{"formula": "SrCaMgH6 (strontium calcium magnesium hydride)", "sg": "P-3m1", "case": "periodic 2/2 multilayer", "xc": "hybrid DFT (HSE06)", "computed Eg [eV]": 3.33}
{"formula": "SiGeO4", "sg": "P2221", "case": "4 + 4 superlattice", "xc": "hybrid DFT (HSE06)", "computed Eg [eV]": 6.08}
{"formula": "SiP", "case": "ultrathin sheet", "xc": "HSE06+D3", "computed Eg [eV]": 2.17}
{"formula": "AgAuO2 (silver gold oxide)", "sg": "P2_1/m", "case": "periodic 2/2 multilayer", "xc": "r2SCAN+D3(BJ)", "remark": "doubtful: the gap is so narrow that the bands may be crossed or inverted", "computed Eg [eV]": 0.08}
{"formula": "YTaS4", "sg": "P2/m", "xc": "HSE12s", "computed Eg [eV]": 1.02}
{"formula": "ZrTiGaC", "sg": "Pm", "case": "2 + 2 superlattice", "xc": "hybrid DFT (HSE06)", "computed Eg [eV]": 0.00}
{"formula": "HfTi2N (hafnium titanium nitride)", "sg": "Cmc2_1", "xc": "DFT (PBEsol)", "computed Eg [eV]": 0.00}
{"formula": "Mo", "sg": "Im-3m", "lab value": "band gap 0 eV (a metal, no gap)", "xc": "DFT (PBEsol)", "computed Eg [eV]": 0.00}